Calculated properties

B4AsP3 (P6_3mc) was studied in PET-MAD-S 1.6 (machine-learned potential), where its elastic stiffness c44 equals 124.4 GPa, its max. Γ phonon freq. (computed cell) equals 793.6 cm^-1, its enthalpy of mixing ΔH_mix from the P63mc end members BP and BAs equals 11.32 meV/atom, its ν_VRH equals 0.148, its empirical Vickers hardness estimate equals 22.38 GPa and its longitudinal acoustic velocity (polycrystalline average) equals 9.983 km/s.
Within HSE06 hybrid DFT, TiTaGaC (P-3m1) (same cell size and shape as HfTaGaC) is found to have a frequency of the lowest Γ-point optical mode (negative values denote imaginary frequencies) of 67.30 cm^-1.
Within HSE06+D3(BJ), AlTe (R-3m) (-1.5% biaxial strain in the (0001) plane) is found to have a computed E_g^dir of 2.656 eV.
rock-salt lead sulphide (uniaxial strain ∥ [110]: +0.5%) was studied in r2SCAN meta-GGA (remark: without LO-TO splitting), where its highest Γ-point phonon frequency equals 43 cm^-1. Measurements on unstrained PbS (Fm-3m) find a highest zone-centre phonon of 65 cm⁻¹ (at 300 K).
Within TM, Be3MgSeTe3 (R3m) is found to have a computed energy gap of 1.39 eV.
Within TM, La2TiNbGe2 (P-4m2) (remark: doubtful: the cell isn't fully relaxed) is found to have a N(E) within ~0.2 eV of E_F of 1.008 states/eV per atom.
Within SOGGA, silver aluminum disulfide (R-3m) is found to have a relative energy vs. the I-42d polymorph of 0.74 meV/atom.
Ta4Rh4Ga2BiSb (I-4) was studied in r2SCAN meta-GGA, where its frequency of the lowest Γ-point optical mode (negative values denote imaginary frequencies) equals 94.27 cm^-1.
YNbSe4 (C2/c) (+2% biaxial strain in the (010) plane, other dimensions held) was studied in r2SCAN meta-GGA, where its energy relative to the unstrained structure equals 9.848 meV/atom and its direction-averaged in-plane stress σ_ip (positive for tension) equals 3.054 GPa.
Zr2Cu4ZnAl (P-3m1) was studied in GGA-PBEsol, where its resistivity ρ at 300 K equals 30.7 μΩ cm.
Within GW (G₀W₀@PBE), cubic trilithium antimonide (+3% biaxial strain parallel to (001)) is found to have a computed energy gap of 1.19 eV. When unstrained Li3Sb (β, Fm-3m) is measured, the band gap is 1.25 eV.
Within PBEsol0, RbCrS2 (R3m) is found to have a G_VRH of 38.75 GPa, an E_VRH of 96.55 GPa, an elastic stiffness c11 of 118.5 GPa, an elastic stiffness c12 of 38.17 GPa, an elastic stiffness c13 of 32.42 GPa and an elastic stiffness c33 of 126.9 GPa.
SrAg2Te2 (P-3m1) was studied in GW (G₀W₀@r2SCAN), where its computed E_g^dir equals 1.833 eV.
Within HSE03+SOC, VB3 (C2/m) is found to have a volume per atom of 7.6 Å3/atom.
Within GW (G₀W₀@HSE06), Bi2TeO6 (Ccce) is found to have a computed E_g^dir of 3.658 eV.
Within r2SCAN meta-GGA, HfTa2NbC4 (Pmm2) is found to have a N(E) within ~0.2 eV of E_F of 0.308 states/eV per atom.
MoZn2Al (P4/mmm) (+1.5% shear strain between [100] and [001]) was studied in GGA-PBEsol, where its N(E) within ~0.2 eV of E_F equals 0.653 states/eV per atom, its Fermi-surface average of v_F equals 3.352 10⁵ m/s, its energy relative to the unstrained structure equals 1.060 meV/atom and its tangential stress equals 1.593 GPa.
Ba2GaTaO6 (Fm-3m) was studied in HSE06 hybrid DFT (remark: without LO-TO splitting), where its highest Γ-point phonon frequency equals 807 cm^-1.
Within PET-OMat-S (machine-learned potential), Zr3In2Ga (P4/mmm) is found to have a volume per atom of 21.1 Å3/atom.
Within DFT-LDA, Hf2GeN4 (I-42d) (uniaxial strain ∥ [001]: -1.2%) is found to have a volume per atom of 12.2 Å3/atom.
Within PET-OMat-S (machine-learned potential), YFe2S3 (P-3m1) (remark: not the ground state; without LO-TO splitting) is found to have a highest Γ-point phonon frequency of 291 cm^-1.
Within DD-r2SCANH, SrTaNO2 (P4mm) is found to have a computed energy gap of 3.11 eV. As measured, SrTaNO2 (tetragonal perovskite, I4/mcm) has a band gap of 2.1 eV (powder, diffuse reflectance).
Within SCAN, GaAlN2 (R3m) (+2% equibiaxial strain in (0001), other strain components zero) is found to have an energy relative to the unstrained structure of 13.54 meV/atom and a direction-averaged in-plane stress σ_ip (positive for tension) of 9.592 GPa.
Within r2SCAN+SOC, Cs3RbCu2P2 (Pm) is found to have a volume per atom of 32.2 Å3/atom.